{"compound": "In1 N2 Ti3", "space_group": "#194", "method": "anisotropic Eliashberg theory in PBEsol", "anisotropic Eliashberg Tc [K]": 3.8}
{"compound": "Li1 Mg3 Zn1", "space_group": "#63", "method": "r2SCAN", "average volume per atom [Å³ per atom]": 18.6}
{"compound": "S5 Sn4 (130) surface", "space_group": "#87", "method": "r2SCAN+rVV10", "surface energy σ [J/m2]": 0.33}
{"compound": "S4 Sc3", "space_group": "#12", "method": "r2SCAN+rVV10, for the best-conducting or the mean polarisation", "ħω_p of the lowest plasmon (most conductive polarisation or polarisation average) [eV]": 1.33}
{"compound": "olivine-type CaYGaO4", "system": "temperature: 300", "method": "HSE06", "HSE06 lattice thermal conductivity κ_lat in the c direction at 300 K from the phonon Boltzmann equation [W/(m·K)]": 9.43}
{"compound": "Cr3 Rb2 Te6", "space_group": "#12", "method": "r2SCAN, with independent particles", "film extinction coefficient at 365 nm": 1.34, "n_film(365 nm)": 2.63}
{"compound": "ScMo", "space_group": "P4/nmm", "method": "phonons alone in r2SCAN, at 300 K", "conduction-electron mean free path at 300 K calculated with r2SCAN plus any correction for spin-orbit interaction [nm]": 7.7, "intrinsic (phonon-limited) resistivity ρe-ph at T = 300 K (r²SCAN plus SOC correction, if any) [micro-ohm cm]": 18.98}
{"compound": "Al1 Ba1 F1 Ge1", "space_group": "#129", "method": "r2SCAN", "enthalpy of formation [eV atom⁻¹]": -1.90}
{"compound": "In2 Ni1 Tb1", "space_group": "#63", "method": "r2SCAN", "plasma energy ħω_p (r2SCAN) [eV]": 3.68, "r2SCAN resistivity of a square wire of width 8 nm at 300 K [micro-ohm cm]": 30.8, "phonon-limited resistivity at 77 K from the Ziman formula (r2SCAN) [micro-ohm cm]": 4.99, "τ_Drude(300 K) [fs]": 14.16, "temperature coefficient of the phonon-limited resistivity at 300 K in r2SCAN [% per K]": 0.348, "ratio of the largest to the smallest principal resistivity calculated with r2SCAN": 1.80}
{"compound": "Ge1 O5 Pb3", "space_group": "#4", "method": "r2SCAN, quasi-harmonic to first order", "mean linear thermal expansion coefficient at 300 K from r2SCAN [ppm/K]": 11.4, "mean αL (r²SCAN, 300–1000 K) [ppm/K]": 12.0, "r2SCAN Grüneisen parameter γ at 300 K": 0.51, "(∂P/∂T)_V at 300 K (r2SCAN) [MPa/K]": 1.02}
{"compound": "Be2SnSiP4", "space_group": "I-4", "method": "HSE06", "calculated Eg [eV]": 1.63}
{"compound": "MgHgSn2P4", "space_group": "I-4", "method": "r2SCAN+rVV10", "κL along a at 300 K (BTE, r2SCAN) [W/(m·K)]": 4.81, "lattice thermal cond. κ_latt ∥ b (T = 300 K, r2SCAN, Boltzmann eq.) [W/(m·K)]": 4.81, "c-axis κ_lat at 300 K from first-principles Boltzmann transport (r²SCAN) [W/(m·K)]": 3.84, "r2SCAN BTE mean free path Λ50 at 50% thermal conductivity accumulation at 300 K [nm]": 125.8, "κL (avg., isotopically pure, 300 K, r2SCAN-BTE) [W/(m·K)]": 4.61, "relative weight of four-phonon processes in the scattering of heat-conducting phonons at 300 K (r2SCAN Boltzmann transport) [%]": 20.8}
{"compound": "As1 Bi1 Ca2 O6", "space_group": "#36", "method": "r2SCAN", "magnetic moment per atom [μB/atom]": 0.00}
{"compound": "Al1 Ge1 Te3", "space_group": "#148", "method": "r2SCAN+rVV10", "total (electronic + ionic) dielectric constant": 14.4}
{"compound": "F4 Li2 V1", "space_group": "#74", "method": "Boltzmann equation in r2SCAN+U", "coherence fraction κC/κL at 300 K (r2SCAN+U, BTE) [%]": 10.14, "mean fractional linewidth ⟨Γ/ω⟩ at T = 300 K from the r2SCAN+U phonon Boltzmann equation [%]": 4.56}
{"compound": "B2 Co13 Pr3", "space_group": "#191", "method": "r2SCAN", "remark": "4f moments left out; the magnetic order is undecided", "magnetic moment per atom [μB/atom]": 0.95, "lab value": "saturation moment per atom 1.16 μB"}
{"compound": "B1 Cu2 In1 Se4 (103) surface", "space_group": "#121", "method": "r2SCAN", "surface energy σ [J/m2]": 0.42}
{"compound": "Bi1 Ca1 O3", "space_group": "#14", "method": "r2SCAN+rVV10", "highest pure quadrupole resonance frequency of bismuth-209 [MHz]": 13.4}
{"compound": "Ag2 O3 Si1", "space_group": "#19", "method": "PBEsol", "mass density [g/cm^3]": 6.13, "energy relative to the most stable decomposition products [meV/atom]": 54, "lab value": "density 6070 kg/m³ (orthorhombic)"}
{"compound": "C2 Hf1 Ta3 (0001) surface", "space_group": "#156", "method": "r2SCAN", "surface energy σ [J/m2]": 2.52}
{"compound": "wurtzite-derived Mg2SbN3", "space_group": "#36", "method": "HSE06 with spin-orbit coupling", "n-region electron density-of-states mass mde [m0]": 0.27, "calculated excess of the smallest direct bandgap over the fundamental bandgap [eV]": 0.00}
{"compound": "NiAs-type TiSb", "space_group": "#194", "method": "r2SCAN+rVV10", "mass density [g/cm^3]": 6.46, "energy relative to the most stable decomposition products [meV/atom]": -36, "cohesive energy per atom [eV atom⁻¹]": 4.44, "electronic density of states at the Fermi level N(EF) [per eV per atom]": 0.76}
{"compound": "Na2 O4 Si1 Zn1", "space_group": "#7", "method": "Boltzmann equation in r2SCAN", "relative coherence contribution to the lattice thermal conductivity at 300 K (BTE, r2SCAN) [%]": 6.73, "lattice thermal conductivity anisotropy ratio κ_max/κ_min at 300 K (BTE, r2SCAN)": 1.61, "lattice contribution to the thermal conductivity along the least conducting axis at 300 K, calculated by solving the BTE with the r²SCAN functional [W/(m·K)]": 4.19, "average frequency-normalised phonon linewidth at 300 K (Boltzmann transport, r2SCAN) [%]": 2.54, "r2SCAN BTE lattice thermal conductivity at 300 K, averaged over x, y and z [W/(m·K)]": 5.33}
{"compound": "Th2Rh2Cd", "space_group": "P4/mbm", "system": "(100) surface", "method": "r2SCAN+rVV10", "surface energy σ [J/m2]": 1.51}
{"compound": "ordered In0.75Ga0.25N", "space_group": "#8", "method": "HSE06 with spin-orbit coupling where it matters, over all directions", "average electron effective mass [m0]": 0.11}
{"compound": "inverse spinel NiFe2O4", "space_group": "Imma", "method": "Slack's formula on r2SCAN+U's elastic constants", "lattice thermal conductivity estimated with the Slack equation at 300 K [W/(m·K)]": 6.2, "lab value": "NiFe2O4 (inverse spinel, Fd-3m): thermal conductivity 3.8 W/(m K) (298 K, approximate value)"}
{"compound": "Ba2 H10 Mg3", "space_group": "#12", "method": "r2SCAN", "mass density [g/cm^3]": 3.12, "energy relative to the most stable decomposition products [meV/atom]": -2, "cohesive energy per atom [eV atom⁻¹]": 2.64}
{"compound": "Dy1 O4 V1", "space_group": "#141", "method": "HSE06", "remark": "4f levels left out", "calculated Eg [eV]": 4.49, "lab value": "band gap 3.65 eV (powder, diffuse reflectance)"}
{"compound": "Ge3 Hf5 N1 (10-11) surface", "space_group": "#193", "method": "r2SCAN", "surface energy σ [J/m2]": 1.99}
{"compound": "Bi1 N1 Sr4 Te1", "space_group": "#107", "method": "r2SCAN+rVV10", "mass density [g/cm^3]": 5.29, "energy relative to the most stable decomposition products [meV/atom]": 30, "cohesive energy per atom [eV atom⁻¹]": 3.85}
{"compound": "Ca2 Hf1 O4", "space_group": "#138", "method": "an optimally tuned hybrid (PBE-based)", "tuned fraction of short-range exact exchange [%]": 27.8, "WF spread Ω for the orbital used to tune the hybrid [Å²]": 1.14}
{"compound": "Sr4IrO6", "space_group": "R-3c", "method": "HSE06 with independent particles", "HSE06 high-frequency dielectric constant in the independent-particle approximation": 4.34, "linear absorption coefficient at a wavelength of 193 nm from HSE06 hybrid-functional bands [per μm]": 41.95}